formula & symmetry & system & functional & remark & result & measured \\
\hline
Ru₃Te₂ & R32 & - & DFT-r2SCAN & - & energy of formation 0.34 eV/atom & - \\
C₂H₆N₁₀O₂ & P1̄ & at 1.5 GPa & DFT (LDA) & - & calculated smallest direct gap 3.238 eV & - \\
Au₂CdLaZn₂ & P3̄m1 & +0.75% uniaxial strain along [11-20] & SevenNet-0 (machine-learned potential) & - & volume 21.2 Å³/atom & - \\
Bi₄SiTe₇ & P3̄m1 & at 4 GPa & rev-vdW-DF2 & - & calculated smallest direct gap 0.250 eV & - \\
CCl₂Lu₂ & P3̄m1 & on the lattice of Sc2CCl2 & r2SCAN+D3(BJ) & - & calculated smallest direct gap 0.940 eV & - \\
F₆ZnZr & R3̄ & - & DFT-PBEsol & - & volume 16.1 Å³/atom & - \\
AlCu₂W & P4/mmm & - & PET-OMat-S (machine-learned potential) & - & shear modulus (Hill average) 82.61 GPa; Young's modulus (Hill average) 213.6 GPa; elastic constant C11 286.5 GPa; elastic constant C12 114.2 GPa; elastic constant C13 146.1 GPa; elastic constant C33 186.5 GPa & - \\
Ge₂H₈N₂ & P2₁/c & - & rVV10 & - & volume 10.7 Å³/atom & - \\
S₈Sn₃Ti & P3m1 & -1% uniaxial strain along [1-100] & r2SCAN+D3(BJ) & - & mean transverse strain 0.214 % & - \\
C14 Cr₂Ti & - & - & r2SCAN+rVV10 & - & volume 13.2 Å³/atom & volume = 14.05 Å³/atom (diffraction) \\
Ag₃NbS₂Se₂ & Cmm2 & - & PET-OMat-S (machine-learned potential) & without LO-TO splitting & top optical phonon 379 cm-1 & - \\
Si2C3 & Imma & on the lattice of Ge2C3 & optB88-vdW & - & density of states within about 0.2 eV of the Fermi level 0.278 states/eV per atom & - \\
Ca₅MgSTe₅ & Cm & +0.75% biaxial strain in the (100) plane & HSE12 & - & calculated band gap 2.66 eV & - \\
AgCu₄Ga₂LiS₈ & Amm2 & - & DFT-r2SCAN & - & density of states within about 0.4 eV of the Fermi level 0.644 states/eV per atom & - \\
Ge₅Sn₂Te₇ & R3̄m & -2% uniaxial strain along [0001] & PET-OMAD-S (machine-learned potential) & - & volume 26.9 Å³/atom & - \\
CaGa₂Se₂Te₂ & Cccm & +3.6% biaxial strain in the (001) plane & DFT-HSE06 & - & volume 30.4 Å³/atom & - \\